DFT results

crystal & symmetry & case & theory & remark & result & observed \\
\hline
CaCu5-type LaCo5 & - & - & DFT (PBEsol) & - & volume 13.7 Å³/atom & volume = 14.96 Å³/atom (diffraction) \\
21R-carborundum & - & -0.8% biaxial strain parallel to (0001) & DFT (PBEsol) & - & hole mass (harmonic mean over directions) 0.723 m_e; energy relative to the unstrained cell 2.548 meV/atom; mean in-plane stress, positive in tension -4.926 GPa & unstrained SiC (4H, P63mc): hole mass = 1 m_e (density-of-states) \\
ZrMnC & I-4m2 & - & PET-OMat-S (machine-learned potential) & - & bulk modulus 134 GPa & - \\
Ta2MoC3 & I4/mmm, No. 139 & - & optB88-vdW & - & theoretical band gap 0.00 eV & - \\
Ti2Sn & P6_3/mmc, No. 194 & P = 7.5 GPa & DFT (PBE) & doubtful & density of states within about 0.2 eV of the Fermi level 0.514 states/eV per atom & - \\
B1 aluminium arsenide & - & - & PBE+D3(BJ) & - & volume 18.0 Å³/atom & AlAs (F-43m): volume = 22.67 Å³/atom (diffraction) \\
GaAl2PAs2 & Imm2, No. 44 & same cell size and shape as InAl2PAs2 & DFT (PBE) & - & theoretical smallest direct gap 1.042 eV & - \\
ice VIII (dihydrogen monoxide) & - & - & PBE+D3(BJ) & - & formation energy -1.04 eV/atom & H2O (ice, P63/mmc): formation enthalpy = -292.05 kJ/mol, or -1.009 eV/atom (298 K) \\